Calculated properties

compound; symmetry; functional; remark; result; lab value
CaIr2B2; Fddd; DFT-r2SCAN; -; "D_calc 10.12 g/cm^3; energy relative to competing phases -99 meV atom⁻¹; crystal binding energy relative to isolated atoms 6.50 eV atom⁻¹; density of states at the Fermi energy 0.14 per eV per atom"; -
Ir2Si; Fm-3m; DFT-r2SCAN; -; atomic volume 14.7 Å^3/atom; -
hcp Cd; P6_3/mmc; r²SCAN+rVV10; -; atomic volume 21.4 Å^3/atom; volume 21.59 Å³/atom (diffraction)
Ti2Rh; I4/mmm; r²SCAN+rVV10; -; "D_calc 7.30 g/cm^3; crystal binding energy relative to isolated atoms 5.88 eV atom⁻¹; density of states at the Fermi energy 0.39 per eV per atom"; Ti2Rh (phase not stated): density 6.76 g/cm³
H3C–Si–CH2–Si–H dimer under +1.5% strain; -; DFT-PBE; -; "strain plus steric repulsion energy 0.41 eV per dimer; E_ion 3.77 eV"; -
F–Si(O)(O)–O–Si–Cl dimers; -; Quantum ESPRESSO (PBE, equivalent core); -; right-atom Si 2p core level shift 1.81 eV; -
AgGaSnS4; I-4; G0W0 from r²SCAN; -; computed electronic energy gap E_g in the G0W0 approximation 2.81 eV; -
dissolved hydrogen in tungsten containing 20000 parts per million tantalum at 500 °C; -; PBE with harmonic transition-state theory and trapping; -; "log10 of the effective diffusion coefficient in m² s⁻¹ -8.143; log10(permeability, mol/(s·m·Pa^0.5)) -14.90"; -
LuSeF; Cmcm; DFT-HSE06; -; computed electronic band gap 3.38 eV; -
TaSeS; R3m; r²SCAN+rVV10; the magnetic order is undecided; net magnetic moment μ 0.24 μ_B/atom; -
Li2SiTe3; Cmc21; r²SCAN+rVV10; -; E_form -0.61 eV atom⁻¹; -
LuNi4Cd; F-43m; r²SCAN+rVV10; -; E_form -0.35 eV atom⁻¹; -